DFT results

* K1 S1 [Fm3̄m, no. 225]: DFT (r2SCAN) formation energy -0.4 eV/atom; vs measured: K2S2 (P-62m): formation enthalpy -432 kJ/mol, or -1.12 eV/atom (powder, 298.15 K, National Bureau of Standards selected value from evaluated thermochemical measurements)
* Ag2Cu4Pt [Imm2]: PET-OMAD-S (machine-learned potential) formation energy 0.0 eV/atom
* Hf2CS MAX phase [P63/mmc]: OFR2 formation energy -1.5 eV/atom
* C₅H₅NTe₃ [P1̄, no. 2]: r2SCAN+D3(BJ) formation energy 0.3 eV/atom
* MgCdHg2Se4 [R3m], R3m order with 10% unlike pairs: DFT (LDA) (remark: doubtful: it includes the strain energy of another functional's geometry) formation energy -0.5 eV/atom
* I3 Np1 [P6₃/m, no. 176]: DFT-PBEsol (remark: not the ground state) formation energy -1.0 eV/atom; vs measured: I3 Np1 (Cmcm): formation enthalpy -120 kcal/mol (298 K)
* ordered ZrS₁.₅Se₀.₅ [Pm, no. 6]: DFT (LDA) (remark: doubtful: it includes the strain energy of another functional's geometry) formation energy -1.6 eV/atom
* LaCu2BiO2Te2 [Cmm2]: DFT (r2SCAN) formation energy -1.4 eV/atom
* Pr2 S2 Te1 [I4/mmm, no. 139]: DFT-PBEsol formation energy -1.6 eV/atom
* Ir2PtCu [P4/mmm]: SevenNet-l3i5 (machine-learned potential) formation energy 0.2 eV/atom
* Br2 Ca3 Cl1 P1 [P4/mmm, no. 123]: SevenNet-0+D3(BJ) (machine-learned potential) formation energy -2.0 eV/atom
* Ag1 Bi1 Na2 S4 [I4̄, no. 82]: hybrid DFT (HSE06) formation energy -0.5 eV/atom
* Ga5 Sc4 Sr1 [P4/mmm, no. 123]: BEEF-vdW formation energy -0.5 eV/atom
* ZnGa2S4 [P-3m1]: PBEsol+D3(BJ) (remark: doubtful: it includes the strain energy of another functional's geometry) formation energy -0.7 eV/atom
* H4 K1 Li3 Se4 [P2, no. 3]: DFT (LDA) (remark: doubtful: it includes the strain energy of another functional's geometry) formation energy -0.6 eV/atom
* Cd1 Pb2 S4 Sn1 [I4/mmm, no. 139]: DFT-PBEsol formation energy -0.5 eV/atom
* Fe5 W1 [P6̄2m, no. 189]: DFT (r2SCAN) (remark: doubtful) formation energy 0.6 eV/atom
* O2 Sn1 Zn1 [P4mm, no. 99]: LAK (remark: doubtful: it includes the strain energy of another functional's geometry) formation energy -1.4 eV/atom
* Bi8 S2 Se3 Te1 [Pm, no. 6]: mBEEF (remark: doubtful: it includes the strain energy of another functional's geometry) formation energy -0.2 eV/atom
* Ca3 Cd4 In2 [C2/m, no. 12]: DFT-PBEsol formation energy -0.4 eV/atom
* β-Cu₃Ti: hybrid DFT (HSE06) formation energy 0.0 eV/atom
* Mo5 Nb3 [P4/mmm, no. 123]: PET-OMAD-S (machine-learned potential) formation energy -0.1 eV/atom
* Cl1 H1 O1 Sr1 [P6₃mc, no. 186]: optB88-vdW formation energy -2.5 eV/atom
* AgSbSn [R-3m]: DFT (r2SCAN) (remark: doubtful: it includes the strain energy of another functional's geometry) formation energy 0.2 eV/atom
* C12H10AgN12 [P-1]: DFT (r2SCAN) (remark: doubtful: it includes the strain energy of another functional's geometry) formation energy 0.1 eV/atom
* Co6 Ni2 Ru1 [Immm, no. 71]: DFT-PBEsol (remark: doubtful: two programs disagree under PBEsol) formation energy 0.1 eV/atom
* Sr4AuCu3 [Pmm2]: MS0 (remark: doubtful: it includes the strain energy of another functional's geometry) formation energy -0.2 eV/atom
* MnRu2PtNi4 [P4/mmm]: DFT-PBEsol formation energy 0.1 eV/atom
* BaInVF6 [P312]: hybrid DFT (HSE06) formation energy -3.2 eV/atom
* Cs2Ca2PAs [I-4m2]: DFT (r2SCAN) formation energy -1.0 eV/atom
* C2 Nb3 P2 Zr1 [P3m1, no. 156]: MACE-MPA-0 (machine-learned potential) formation energy -0.9 eV/atom
* Cu1 Gd1 In1 [P6̄2m, no. 189]: DFT-PBEsol formation energy -0.4 eV/atom